AgCu2Al in P3m1, at 5 GPa; PBEsol; mean atomic volume: 13 A^3/atom
ordered Ta0.5Nb0.5C in P4/mmm; MACE-MPA-0 (machine-learned potential); mean atomic volume: 11 A^3/atom
CuBi2LaSe5 in P3m1; PBE+D3(BJ); mean atomic volume: 27 A^3/atom
AlN; PBE; mean atomic volume: 11 A^3/atom [experiment: volume = 10.43 Å³/atom (diffraction)]
LaCoAl4 in Pmma, -0.8% uniaxial strain along [001]; CHGNet 0.3.0 (machine-learned potential); mean atomic volume: 18 A^3/atom [experiment: unstrained LaCoAl4 (Pmma): volume = 18.40 Å³/atom (diffraction)]
Na6S5O in P31m, biaxial ε∥ = -1%, (0001) plane; CHGNet 0.3.0 (machine-learned potential) (remark: doubtful: it relaxed to a cell whose proportions differ from the given one's by over 8%); mean atomic volume: 21 A^3/atom
zinc-blende ZnS in F-43m, at a pressure of 3 GPa; PBEsol; mean atomic volume: 19 A^3/atom [experiment: ZnS (F-43m) at ambient pressure: volume = 20.51 Å³/atom (diffraction)]
BiScO3 in R3c, biaxial ε∥ = -1.5%, (0001) plane; PBEsol; mean atomic volume: 13 A^3/atom [experiment: unstrained BiScO3 (C2): volume = 13.73 Å³/atom (diffraction)]
NiCO3 in R-3c, non-spin-polarized; WC; mean atomic volume: 9 A^3/atom [experiment: NiCO3 (R-3c): volume = 8.98 Å³/atom (diffraction)]
ordered Ga0.25Al0.75N in Pm, ordering with Pm symmetry, 42% of pairs unlike; PET-MAD-S 1.6 (machine-learned potential); mean atomic volume: 11 A^3/atom
Zn7Se2Te5 in R3m; PBE; mean atomic volume: 28 A^3/atom
c-TiS2, biaxial ε∥ = +1.5%, (001) plane; GFN1-xTB (tight binding); mean atomic volume: 19 A^3/atom [experiment: unstrained TiS2 (C2/m): volume = 39.12 Å³/atom (diffraction)]
MoGeSi in Pnma, biaxial ε∥ = +2.4%, (001) plane; PBEsol; mean atomic volume: 15 A^3/atom
cubic PbZrO3 in Pm-3m, input space group Pmmm, No. 47; MACE-MPA-0 (machine-learned potential); mean atomic volume: 15 A^3/atom [experiment: PbZrO3 (Pbam): volume = 14.27 Å³/atom (100 K, diffraction)]
ordered Ge1.5Si1.5N4 in Pm; PBE; mean atomic volume: 12 A^3/atom
NaCuH2Se2 in Pccm; PBE; mean atomic volume: 20 A^3/atom